Formula; Symmetry; System; observed; Theory; Remark; Result
ordered Ga0.625Al0.375N; Cm, no. 8; (001) in-plane biaxial strain of +1.2%; -; LDA; -; electron effective mass 0.21 electron masses
Ge4Se3Te; Pm; -; -; rev-vdW-DF2; -; "hole mass (harmonic mean over directions) 0.338 m_e; shear modulus (Hill average) 15.59 GPa; Young's modulus (Hill average) 39.34 GPa; Poisson's ratio (Hill average) 0.262"
orthorhombic SnSe; Pnma, no. 62; -; SnSe (Fm-3m): volume 27.27 Å³/atom (diffraction); rev-vdW-DF2; -; volume 27.2 Å³ per atom
Ba4Ti3O10; Cmce; -1.2% uniaxial strain along [010]; -; rigid-ion Morse (force field); doubtful; "energy relative to the unstrained cell 1.329 meV/atom; uniaxial stress, positive in tension -2.586 GPa"
Na4AgCl5; Immm, no. 71; uniaxially strained by -1% along [010]; -; PBE; -; "energy relative to the unstrained cell 0.407 meV/atom; uniaxial stress, positive in tension -0.444 GPa"
VCoSi; F-43m, no. 216; (001) in-plane biaxial strain of -3%; -; r²SCAN; -; calculated smallest direct gap 1.011 eV
L12 Pd3Fe; -; -; -; PW91; without LO-TO splitting; highest zone-center phonon 222 cm⁻¹
inverse perovskite Ba3PbO; Pm-3m; -; -; r²SCAN; -; formation energy -1.63 eV per atom
Hf3Si3N8; R-3m, no. 166; -; -; PET-OMAD-S (machine-learned potential); -; "elastic constant C44 127.7 GPa; Poisson's ratio (Hill average) 0.252; longitudinal speed of sound in a polycrystal 7.360 km/s; transverse speed of sound in a polycrystal 4.240 km/s; elastic Debye temperature 635.6 K"
HfZr2Fe; P4/mmm, no. 123; -; -; PET-OMat-S (machine-learned potential); -; formation energy -0.06 eV per atom
ordered Sr0.5Ca0.5; Pm-3m, no. 221; -; -; PBE; -; "density of states within about 0.2 eV of the Fermi level 1.528 states/eV per atom; mean Fermi velocity 2.476 10⁵ m/s"
PbZn4SeTe4; R3m, no. 160; -; -; PBEsol; -; formation energy -0.35 eV per atom
CoPtNi2Si4; P2_1/m, no. 11; (001) in-plane biaxial strain of +0.8%; -; PBE; -; volume 13.0 Å³ per atom
CaMg2Sb2; P-3m1, no. 164; -; volume 28.51 Å³/atom (diffraction); SevenNet-l3i5 (machine-learned potential); -; volume 29.0 Å³ per atom
Ta4MnS8; P6_3/mmc, no. 194; applied [1-100]–[11-20] shear of +3%; unstrained Mn0.25TaS2 (alloy): ordered moment 4.2 μB (for Mn, 4.2 K); PBEsol; not the ground state; "density of states within about 0.4 eV of the Fermi level 0.383 states/eV per atom; spin polarisation near the Fermi level 24.94 %; largest spin moment on one atom 3.187 μB; energy relative to the unstrained cell 3.691 meV/atom; shear stress 2.331 GPa"
SeS2; C2, no. 5; (010) in-plane biaxial strain of -1%; -; PBE0; -; calculated band gap 2.83 eV
ordered Ga0.5Al0.5P; P3m1, no. 156; -; -; PBEsol; -; "density 3.247 g/cm³; mean distance to the nearest neighbour 2.359 Å; lattice constant a 3.847 Å; lattice constant c 12.66 Å; mean distance from the P site to its 4 nearest neighbours 2.362 Å"
ordered Na0.5K0.5Ta0.5Nb0.5O3; R3, no. 146; -; -; r2SCAN+rVV10; doubtful; hole mass (harmonic mean over directions) 1.778 m_e
Ta2W3N5; Cm, no. 8; (010) in-plane biaxial strain of +3%; -; r²SCAN; -; "lattice constant a 12.96 Å; lattice constant b 2.845 Å; lattice constant c 5.961 Å; density 14.96 g/cm³; mean distance to the nearest neighbour 2.223 Å; shortest distance from Ta to its first shell of neighbours 2.231 Å"
CoPbH3; Cmcm, no. 63; -; -; LDA; -; lowest optical phonon at the zone centre (negative if imaginary) -31.40 cm⁻¹
ordered ZnS0.25Se0.5Te0.25; Pm, no. 6; -; -; PBEsol+D3(BJ); -; calculated band gap 0.54 eV
cristobalite-type BPO4; I-4; +1% uniaxial strain along [100]; -; PBE+D3(BJ); -; "energy relative to the unstrained cell 0.116 meV/atom; uniaxial stress, positive in tension 1.112 GPa"
HfSi2N4; P2_1/m, no. 11; -; -; GFN1-xTB (tight binding); doubtful; hole mass (harmonic mean over directions) 2.130 m_e
PbSnO2S; Amm2, no. 38; -; -; SevenNet-l3i5 (machine-learned potential); -; volume 17.4 Å³ per atom
HfSnGeSiO8; P-1, no. 2; -; -; LDA; -; "lattice constant a 4.546 Å; lattice constant b 5.416 Å; lattice constant c 5.423 Å; density 7.123 g/cm³; mean distance to the nearest neighbour 1.852 Å"
Pt4CuAl10; I4/mmm, no. 139; -; -; SevenNet-l3i5 (machine-learned potential); -; "shear modulus (Hill average) 16.47 GPa; Young's modulus (Hill average) 47.16 GPa; elastic constant C11 141.3 GPa; elastic constant C12 92.24 GPa; elastic constant C13 108.3 GPa; elastic constant C33 132.0 GPa"
ordered W0.75Mo0.25S0.25Se1.75; P3m1, no. 156; -; -; rev-vdW-DF2; -; volume 20.2 Å³ per atom
Co2NiPO7; Cm, no. 8; -; -; PBE+U; -; formation energy -1.61 eV per atom
ordered Ba0.5Ca0.5ZrO3; Imm2, no. 44; -; -; PBE; doubtful: it includes the strain energy of another functional's geometry; energy relative to the Amm2 structure -29.29 meV/atom
alpha-Sn; -; +1% biaxial (111) strain at constant perpendicular cell length; -; RPBE; -; density of states within about 0.2 eV of the Fermi level 0.047 states/eV per atom
LiYTe2; R-3m, no. 166; -; -; PBEsol; -; electron effective mass 0.36 electron masses
LaLuO3; P3m1; -; -; PBE; -; "lattice constant a 3.764 Å; lattice constant c 5.996 Å; density 8.168 g/cm³; shortest distance from La to its first shell of neighbours 2.349 Å"